Compound, Symmetry, System, Method, Theoretical band gap [eV], experiment
AgInW2O8, P2/c, -, DFT-r2SCAN, 2.41, "AgInW2O8 (P2/c): band gap 3.12 eV (nanostructure, UV-vis diffuse reflectance)"
LiGaGe2Se6, Cc, -, DD-r2SCANH with spin-orbit coupling, 2.72, LiGaGe2Se6 (Fdd2): band gap 2.64 eV
BaAg2GeS4, I-42m, -, HSE06+D3, 1.67, band gap 2.12 eV (tetragonal)
Pt4AlGe3, Cm, -, DFT-r2SCAN, 0.00, -
Ag3CdF6, P21/c, -, DFT-HSE06, 1.50, -
CaCd3Se4, P-43m, -, DFT-HSE06, 2.13, -
wurtzite MgS, -, spin-paired calculation, HSE06+D3, 4.72, -
AgHf14ZrO32, P1, -, DFT-HSE06, 1.67, -
Cd3TeSe2, Fdd2, -, DFT-HSE06, 1.43, -
beta-Zn2V2O7, C2/m, -, DFT-HSE06, 3.56, -
LaMoO4, P21/c, -, DFT-HSE06, 1.58, -
Y11MoF36, P1, -, DFT-r2SCAN, 2.47, -